Calculated properties

Compound  Space group  System  measured  Theory  Computed VBM–CBM gap [eV]
GaAl₂Sb₃  P3m1  (112̄0) slab, film thickness 6.5 Å  -  PBEsol  0.00
beta-GaSe  -  two-dimensional crystal, thickness of 4 layers  GaSe (P63/mmc): band gap 2.3 eV (film, 3 layers, 77 K, scanning tunnelling spectroscopy)  PBE+D3(BJ)  1.18
ordered InTe₀.₅Se₀.₅  P3m1  -  -  HSE06@PBE  0.72
ordered Cd₀.₅Hg₀.₅S  R3m  (112̄0) slab, film thickness 4.2 Å  -  PBE0@PBE  3.18
ordered CdS₀.₂₅Se₀.₇₅  Pmm2  -  -  LDA  0.50
MoP₂  Cmc2₁  -  band gap 0 eV (orthorhombic Cmc21, metallic, no gap)  vdW-DF2  0.00
Zn3SSe2  P3m1  (11-20) surface, 8.0 Å film  -  HSE06@PBE  3.00
Sc₂Co  I4/mcm  (101) slab, film thickness 8.4 Å  -  r²SCAN  0.00